Calculated properties

crystal  symmetry  system  functional  remark  highest phonon wavenumber at q = 0 (without LO–TO splitting) [cm-1]  measured
PbNbO$_{3}$  Pm$\bar{3}$m, no. 221  -  DFT (PBEsol)  without LO-TO splitting  552  -
MnI2  -  sheet, on the lattice of MgI2  MACE-MPA-0 (machine-learned potential)  without LO-TO splitting  185  -
CdTe  -  -  DFT-LDA  without LO-TO splitting  154  highest zone-centre phonon = 141 cm⁻¹ (Raman scattering)
NaVO$_{2}$  R$\bar{3}$m, no. 166  -  DFT (PBEsol)  not the ground state; without LO-TO splitting  552  -
Ba$_{2}$HfPbO$_{6}$  P4/mmm, no. 123  -  SevenNet-0 (machine-learned potential)  without LO-TO splitting  660  -
cubic perovskite LiTaO$_{3}$  -  -  DFT (PBEsol)  without LO-TO splitting  612  -
HfTa$_{3}$Si$_{8}$  Amm2, no. 38  -  PET-OMAD-S (machine-learned potential)  without LO-TO splitting  462  -
ZnO  -  uniaxial strain ε = -1.6% along [1$\bar{1}$00]  MACE-MPA-0 (machine-learned potential)  without LO-TO splitting  508  ZnO (P63mc): highest zone-centre phonon = 552 cm⁻¹ (the silent B1 mode, at 10 K, by inelastic neutron scattering, on a single crystal)
ordered In$_{0.25}$Ga$_{0.75}$Sb  R3m, no. 160  -  r2SCAN meta-GGA  without LO-TO splitting  219  -
InGa3As4  Amm2  +4.5% biaxial strain in the (001) plane, other dimensions held  SevenNet-0 (machine-learned potential)  without LO-TO splitting  200  -
TiSiC$_{2}$  P3m1, no. 156  +3.6% (0001) biaxial strain  DFT (PBE)  without LO-TO splitting  794  -
Ca$_{4}$PNbS$_{8}$  C2/m, no. 12  -  PET-MAD-S 1.6 (machine-learned potential)  without LO-TO splitting  379  -